Simulation summary

Task: estimate the PBEsol result for rutile SnO2 (P42/mnm) (-1.6% biaxial strain in the (001) plane) (remark: without LO-TO splitting).
Answer: top zone-centre optical mode 760 cm^-1
In experiments on unstrained SnO2 (rutile, P42/mnm), the highest zone-centre phonon is 779.5 cm⁻¹ (powder, 80 K, Raman spectroscopy).

Task: estimate the GFN1-xTB (tight binding) result for Al2GaIn2P5 (No. 8) (remark: without LO-TO splitting).
Answer: top zone-centre optical mode 397 cm^-1